Computed values

| Formula | Symmetry | System | experiment | Functional | Remark | Mean atomic volume [Å3/atom] |
|---|---|---|---|---|---|---|
| Ga4BAs5 | #160 | uniaxially strained by -0.5% along [11-20] | - | r2SCAN meta-GGA | - | 20.9 |
| GaGe5 | #164 | - | - | DFT-LDA | - | 18.1 |
| Rb2Na2MgZn3As4 | #42 | - | - | DFT-LDA | - | 23.5 |
| Sr2PdO4 | #65 | - | - | AM05 | - | 16.6 |
| MgScPt | #63 | -4.5% isotropic strain within the (001) plane | - | BEEF-vdW | - | 18.4 |
| chlorine | #69 | 2 GPa | Cl (Cmce) at ambient pressure: volume = 29.05 Å³/atom (diffraction) | SevenNet-0+D3(BJ) (machine-learned potential) | doubtful: it relaxed to a cell whose proportions differ from the given one's by over 8% | 23.4 |
| ScZn3InO6 | #160 | - | - | PET-MAD-S 1.6+D3(BJ) (machine-learned potential) | - | 12.4 |
| RbK3Na2As2 | P3m1 | - | - | vdW-DF-cx | - | 32.9 |
| Sc3AlO | #221 | - | - | r²SCAN-L | - | 16.6 |
| Nb2Pd | #129 | - | - | r²SCAN+D3(BJ)-ATM+SOC | - | 16.8 |
| MnCo2In3 | #123 | - | - | DFT (PBEsol) | - | 15.2 |
| LiNO3 | R-3c | - | - | DFT (PBEsol) | - | 9.4 |
| VRuCoSi3 | #160 | 6 GPa | - | HSE06 hybrid DFT | - | 13.4 |
| InTiGa2 | #123 | - | - | HSE03 | - | 17.5 |
| β-mercuric sulfide | #216 | uniaxially strained by +0.5% along [001] | unstrained HgS (F-43m): volume = 25.05 Å³/atom (diffraction) | PBEsol+D3 | - | 24.0 |
| TiZnBi | #139 | - | - | DFT (PBEsol) | - | 19.8 |
| CdIn4P4S | #160 | - | - | PBE0 | - | 25.6 |
| TaIr2Cu | I4/mmm | +0.8% biaxial strain in the (001) plane | - | r²SCAN+SOC | - | 14.5 |
| AuCu2AsTe4 | #121 | - | - | DFT (PBEsol) | - | 27.1 |
| platinum monogermanide | #129 | - | PtGe (Pnma): volume = 16.14 Å³/atom (diffraction) | DFT (PBEsol) | - | 15.7 |
| CdZn4Se4Te | #160 | 0.5 GPa | - | DFT-LDA | - | 23.7 |
| In4AlP4As | #44 | +1.5% isotropic strain within the (010) plane | - | r2SCAN meta-GGA | - | 25.6 |
| Ta5Ag | #10 | - | - | HSEsol | - | 17.5 |
| ordered AlP0.8As0.2 | #119 | 4 GPa | - | PET-OMat-S (machine-learned potential) | - | 20.4 |
| Cd4Zn3Te7 | #160 | - | - | r2SCAN meta-GGA | - | 32.3 |
| Sc3CuAl3Si2 | #189 | - | - | MACE-MPA-0 (machine-learned potential) | - | 16.7 |
| HfCu2Al | #194 | - | - | DFT (PBEsol) | - | 14.8 |
| Re3Al2Si4 | #5 | - | - | PET-MAD-S 1.6 (machine-learned potential) | - | 13.3 |
| Cu2Al2SeSTe2 | #5 | - | - | DFT (PBEsol) | - | 23.1 |
| CoFeO3 | #161 | - | - | DFT (PBEsol) | - | 8.9 |
| BeMg2O3 | Imm2 | - | - | r2SCAN meta-GGA | - | 10.0 |
| ordered Ta0.5Nb0.5N | #69 | - | - | MS0 | - | 12.6 |